elpasolite Cs<sub>2</sub>LiYCl<sub>6</sub> (space group Fm-3m, No. 225), -1% [110] uniaxial strain / r2SCAN / cell volume per atom 29 Å³/atom; vs expt.: unstrained Cs2LiYCl6 (Fm-3m): volume = 28.82 Å³/atom (diffraction)
zirconium titanium niobium nitride ZrTiNbN<sub>3</sub> (space group Imm2, No. 44) / MACE-MPA-0 (machine-learned potential) / cell volume per atom 11 Å³/atom
ordered BaZr<sub>0.5</sub>Ti<sub>0.5</sub>O<sub>3</sub> (space group P4/mmm, No. 123), (110) biaxial strain, ε = +1% / PET-OMat-S+D3(BJ) (machine-learned potential) / cell volume per atom 14 Å³/atom
Cu<sub>2</sub>ZnGeTe<sub>4</sub> (space group I-42m, No. 121), under 4 GPa pressure / PET-OMat-S (machine-learned potential) / cell volume per atom 26 Å³/atom
Nb2CuAl (space group Pmmm) / rev-vdW-DF2 / cell volume per atom 16 Å³/atom
ordered Ta<sub>1.5</sub>Nb<sub>0.5</sub>O<sub>5</sub> (space group Amm2, No. 38), under 3 GPa pressure / PET-MAD-S 1.6 (machine-learned potential) / cell volume per atom 17 Å³/atom
cubic SrSnO3 (space group Pm-3m) / WC / cell volume per atom 14 Å³/atom; vs expt.: SrSnO3 (Pnma): volume = 13.07 Å³/atom (diffraction)
barium strontium hafnium oxide Ba<sub>2</sub>SrHf<sub>3</sub>O<sub>9</sub> (space group P4/mmm, No. 123) / PBE / cell volume per atom 15 Å³/atom
titanium silicide TiSi (space group Cmmm, No. 65), -1% [010] uniaxial strain / PBE / cell volume per atom 15 Å³/atom
AgInSe2 (space group I41/amd) / PET-MAD-S 1.6 (machine-learned potential) / cell volume per atom 23 Å³/atom; vs expt.: AgInSe2 (I-42d): volume = 27.00 Å³/atom (diffraction)
ordered In<sub>0.25</sub>Ga<sub>0.25</sub>Al<sub>0.5</sub>N (space group P3m1, No. 156), +0.5% [1-100] uniaxial strain / PBEsol / cell volume per atom 12 Å³/atom
TiAl<sub>2</sub>NbCo<sub>8</sub> intermetallic (space group P3m1, No. 156) / PBEsol / cell volume per atom 12 Å³/atom